Simulation summary

crystal; space group; expt.; functional; volume [Å³ per atom]
FeB; P-6m2; FeB (Pnma): volume = 8.23 Å³/atom (300 K, diffraction); DFT (PBEsol); 8.0